DFT results

r²SCANh gives 2H-copper aluminum oxide [P63/mmc, hexagonal] a calculated Eg of 3.17 eV.
LDA gives AlCu2Ti [Fm-3m, cubic] (uniaxial strain ε = -1.5% along [110]) a calculated Eg of 0.00 eV.
PBE0 predicts that Mg3OSSe [Cc, monoclinic] has a calculated Eg of 3.39 eV.
PBEsol+U predicts that ordered Mg0.5Zn0.5O [R-3m, rhombohedral] (uniaxially strained by +1.6% along [0001], zero transverse strain) has a calculated Eg of 2.72 eV. In the lab, Mg0.5Zn0.5O (alloy) shows a band gap of 4.5 eV (film).
HSE predicts that Nb2ReZn [P4/mmm, tetragonal] has a calculated Eg of 0.00 eV.
r²SCANh gives ordered Mg0.75Zn0.25O [Pmmm, orthorhombic] (biaxial ε∥ = +1.2%, (001) plane) a calculated Eg of 4.60 eV.
HSE predicts that FeTa5 [P4/mmm, tetragonal] (biaxial ε∥ = -2.4%, (100) plane) has a calculated Eg of 0.00 eV.
DD-RSH-CAM predicts that AsB2P [Cm, monoclinic] has a calculated Eg of 1.78 eV.
B3PW91 predicts that Si5Sn [Imm2, orthorhombic] has a calculated Eg of 1.34 eV.
HSE gives lanthanum niobate [I41/amd, tetragonal] a calculated Eg of 5.74 eV. When LaNbO4 (monoclinic fergusonite, C2/c) is measured, the band gap is 4.35 eV (powder, UV-vis diffuse reflectance).
vdW-DF-cx gives As2GaN2Sb3 [Amm2, orthorhombic] (keeping the In3GaN2As2 lattice) a calculated Eg of 0.00 eV.
HSE gives C2Cs2MgO6 [R-3m, rhombohedral] a calculated Eg of 4.80 eV.